crystal & symmetry & system & functional & remark & result & experiment \\
\hline
Mo2 N3 W1 & P$\bar{3}$m1, #164 & -0.8% (0001) biaxial strain & DFT-PBEsol & - & volume 9.8 Å3/atom & - \\
As10 Fe10 Na1 Nd4 & I4/m, #87 & - & DFT-PBE & - & unit-cell parameter a 8.928 Å; length of lattice vector c 10.44 Å & - \\
H4 K4 Ni1 Pt1 & P4/mmm, #123 & -2% uniaxial deformation along [110] & AM05 & doubtful: the gap is so narrow that the bands may be crossed or inverted & theoretical minimum vertical band gap 0.108 eV & - \\
Li1 Pd1 Pt6 & P4/mmm, #123 & - & DFT-PBE & - & DOS within ~0.2 eV of E$_{F}$ 1.076 states/eV per atom & - \\
B2 S2 Te1 & I4$_{1}$md, #109 & -2.4% uniaxial deformation along [110] & DFT-PBE & - & theoretical minimum vertical band gap 1.698 eV & - \\
Cu2 I1 N1 & C2, #5 & - & PET-OMAD-S (machine-learned potential) & - & lowest optical-branch frequency at the BZ center (negative for an imaginary mode) 29.72 cm⁻¹ & - \\
zinc blende ZnS & F$\bar{4}$3m, #216 & -0.5% uniaxial deformation along [110] & DFT-PBE & - & volume 20.1 Å3/atom & unstrained ZnS (F-43m): volume 19.09 Å³/atom (diffraction) \\
Al3 C6 Zr4 & P6$_{3}$/mmc, #194 & -1% uniaxial deformation along [11$\bar{2}$0] & DFT-PBEsol & - & DOS within ~0.4 eV of E$_{F}$ 0.098 states/eV per atom; strain energy E$_{s}$ 1.499 meV per atom; uniaxial stress (tension positive) -3.925 GPa & - \\
Ge1 Pd3 Pt3 Si2 & Amm2, #38 & - & rSCAN & - & volume 14.8 Å3/atom & - \\
ordered CsSnCl$_{1.5}$Br$_{1.5}$ & P4mm, #99 & - & DFT-PBEsol & - & directionally averaged hole effective mass (harmonic mean) 0.146 m₀ & - \\
t-barium tin tetrafluoride & - & -0.8% (001) biaxial strain & PBE+D3(BJ) & - & strain energy E$_{s}$ 0.505 meV per atom; mean in-plane stress (negative in compression) -0.549 GPa & - \\
Bi1 Cs2 F6 Na1 & Fm$\bar{3}$m, #225 & - & CHGNet 0.3.0 (machine-learned potential) & - & G$_{H}$ 10.85 GPa; aggregate Young's modulus Y (VRH) 28.33 GPa; c$_{11}$ 37.30 GPa; c$_{12}$ 17.80 GPa; c$_{44}$ 11.65 GPa; isotropic Poisson ratio (VRH) 0.306 & - \\
Cu2In2SSe3 & C2 & +4.5% biaxial strain in the (100) plane & DFT (LDA) & - & volume 23.1 Å3/atom & - \\
Bi1 Sb5 Se9 & - & 2D sheet & WC & - & IP 5.48 eV & - \\
laitakarite (Bi$_{4}$Se$_{3}$) & - & ε$_{biax}$ = +3% in the (11$\bar{2}$0) plane, all other strains zero & PET-OMat-S+D3(BJ) (machine-learned potential) & - & strain energy E$_{s}$ 14.65 meV per atom; mean in-plane stress (negative in compression) 2.388 GPa & - \\
Eu1 Nb1 O3 & Pm$\bar{3}$m, #221 & - & DFT-PBEsol & - & net magnetic moment μ 1.36 μ_B/atom & - \\